DFT results

hexagonal BaMgAu (P-6m2) by r2SCAN (remark: without LO-TO splitting) => highest-frequency Γ mode without LO–TO splitting 220 cm^-1
zincblende InP (F-43m), +1.8% shear strain between [001] and [110] by r2SCAN (remark: without LO-TO splitting) => highest-frequency Γ mode without LO–TO splitting 298 cm^-1 [expt.: unstrained InP (zinc blende, F-43m): highest zone-centre phonon 302 cm⁻¹ (confocal micro-Raman)]